formula, space group, case, functional, remark, result, measured
Y2ScAlO6, P-6m2, "neutral Li interstitial, 30-atom cell", DFT-PBEsol, doubtful, total magnetic moment per cell 0.940 μB, -
monoclinic W₄As₃Te₂I₃, "Pm, monoclinic", "freestanding sheet, 2L", PBE+D3(BJ), -, energy of cleavage 0.61 J m⁻², -
rhombohedral SnTe, "R3̄m, rhombohedral", "freestanding sheet, 1 monolayer", DFT-r2SCAN, -, calculated direct band gap 1.043 eV, "SnTe (ferroelectric distorted rock salt, 1 unit cell thick, Fm-3m): band gap 1.5 eV (few layers, film, 0.63 nm, (001) face, 4.7 K, scanning tunneling spectroscopy)"
rhombohedral ordered CdS₀.₂Se₀.₈, "R3m, rhombohedral", -, SevenNet-l3i5 (machine-learned potential), -, formation energy per atom -0.63 eV/atom, -
tetragonal Li₂GaAlTe₄, "I4̄, tetragonal", "bromine-for-tellurium substitution, 25% Br-doped", PBE+D3, -, total magnetic moment per cell 0.989 μB; largest on-site spin moment 0.471 μB, -
CdZnSe2, R3m, "(11-20) surface, 4.1 Å film", HSE06@PBE, -, calculated direct band gap 3.012 eV, "bulk CdZnSe2 (alloy, F-43m): band gap 2.1 eV (experimental value quoted from Adachi's 2009 compilation)"
Mg6S2Se3Te, P3m1, "Cl substituting for S (site 1 of 2), 1 in 6", DFT-r2SCAN, "doubtful: the moment doesn't fit the electron count, so bands are partly filled on this k-mesh", calculated maximum bandgap in the neighbourhood of the Fermi energy 1.564 eV; calculated E_LUMO − E_HOMO 0.000 eV, -
WGeSi, I4mm, "As substituting for Ge, 1 in 9", DFT-PBE, doubtful: it includes the strain energy of another functional's geometry, substitutional energy 0.40 eV, -
orthorhombic ordered Sc₀.₆Al₀.₄N, "Immm, orthorhombic", -, DFT-PBE, without LO-TO splitting, ω_max(Γ) 720 cm^-1, -
Ga3AlN4, Pm, -, DFT-PBE, -, θ_D^el 661.3 K, -
monoclinic CsRbGa₂S₄, "C2, monoclinic", -, PET-OMat-S (machine-learned potential), -, volume 31.8 Å³/atom, -
hexagonal diamond Sn(0001) surface, -, H-capped slab of thickness 3.8 Å, DFT-PBE, -, calculated electronic band gap 0.71 eV, "bulk Sn (α): band gap 0.0 eV (300 K, direct)"
α-CsReO₄(001) surface, "I4₁/amd, tetragonal", 14.7-Å-thick slab, DFT (LDA), -, ionization potential 7.64 eV, -
CrO₂, -, "(100)-oriented film, approximately 9 Å thick", DFT-PBEsol, -, calculated electronic band gap 0.00 eV, -
Ag3Cu3Sn2, Pmm2, "neutral Sn vacancy (site 2 of 2), under -0.75% of biaxial strain in the (100) plane (on the ordered crystal's own axes), 32-atom cell", DFT-r2SCAN, -, density of electronic states g(E) within roughly 0.4 eV on either side of the Fermi level 0.268 states/eV per atom, -
rhombohedral LiNO₃, "R3̄c, rhombohedral", "neutral oxygen self-interstitial, 30-atom simulation cell", DFT-r2SCAN, -, displacement d_max of the most displaced host atom 0.390 Å, -
AlIn3S6, R3, "neutral S vacancy (site 1 of 2), 30-atom cell, from the pure elements", PET-OMat-S+D3(BJ) (machine-learned potential), -, defect formation energy 2.25 eV, -
cubic CdZnIn₄O₈, "F4̄3m, cubic", "neutral oxygen self-interstitial, 28-atom simulation cell", HSE06@PBE, -, calculated E_LUMO − E_HOMO 1.986 eV, -
K2TaNbO6, Fm-3m, "neutral Ta vacancy, 40-atom cell, from the pure elements", DFT-PBEsol, -, defect formation energy 17.90 eV, -
cubic CdZnGa₄O₈, "F4̄3m, cubic", "neutral oxygen vacancy (next to 1 Cd and 3 Ga), 28-atom simulation cell", DFT-PBEsol, -, average outward displacement of the defect's nearest neighbors -0.133 Å; displacement d_max of the most displaced host atom 0.596 Å, -
β-MoGe2, I4/mmm, "Pb substituting for Mo, under +1% of biaxial strain in the (001) plane, 1 in 9", DFT-PBEsol, -, lattice constant a 3.332 Å; unit cell dimension c 8.368 Å; mean dopant-site bond length (CN = 10) 2.857 Å; ΔV_atom/V_atom 2.678 %, -
hexagonal MoRuN₂, "P6₃/mmc, hexagonal", -, DFT-PBEsol, -, density of electronic states g(E) within roughly 0.2 eV on either side of the Fermi level 0.711 states/eV per atom, -
Zn2TiO4, P4322, "Sb substituting for Ti, 1 in 4", MACE-MPA-0 (machine-learned potential), -, substitutional energy 5.14 eV, -
bcc Fe(001) surface, "Im3̄m, cubic", 14.2-Å-thick slab, DFT-PBE, -, surface energy γ 2.52 J m⁻², Fe (Im-3m): mean surface energy 2 J/m² (rounded value)
SnSi2, Cm, "neutral Si vacancy (next to 1 Si and 3 Sn), 30-atom cell", DFT-PBE, -, average outward displacement of the defect's nearest neighbors -0.261 Å; displacement d_max of the most displaced host atom 0.439 Å, -
orthorhombic ordered Sn₀.₅Si₀.₅O₂(100) surface, "Pmn2₁, orthorhombic", 4.4-Å-thick slab, DFT-PBEsol, -, ionization potential 6.88 eV, -
orthorhombic TiGeSi, "F222, orthorhombic", "aluminum-for-germanium substitution, on 1 of 12 sublattice sites", DFT-PBE, -, density of electronic states g(E) within roughly 0.4 eV on either side of the Fermi level 0.400 states/eV per atom, -
monoclinic ordered GaP₀.₂₅As₀.₇₅(010) surface, "Cm, monoclinic", 4.0-Å-thick slab, DFT-PBEsol, -, surface energy γ 0.58 J m⁻², -
rhombohedral GeBi₂Te₄, "R3̄m, rhombohedral", "bromine-for-tellurium substitution (6-fold site), on 1 of 16 sublattice sites", PET-OMat-S (machine-learned potential), doubtful: it includes the strain energy of another functional's geometry, substitutional energy -0.51 eV, -
hexagonal WMoS₂Te₂, "P6̄m2, hexagonal", "neutral tungsten vacancy, pure-element reservoirs, 24-atom supercell", r²SCAN+rVV10, doubtful: it includes the strain energy of another functional's geometry, defect formation energy 5.59 eV, -
SnGe, R-3m, "(0001) surface, 14.4 Å film, hydrogen-capped", DFT-PBE, -, slab thickness between the outermost non-H nuclei 11.35 Å; closest contact distance among atoms other than hydrogen 2.486 Å, -
hexagonal AuCuSn₂, "P6̄m2, hexagonal", -, DFT-r2SCAN, -, density of electronic states g(E) within roughly 0.2 eV on either side of the Fermi level 0.321 states/eV per atom, -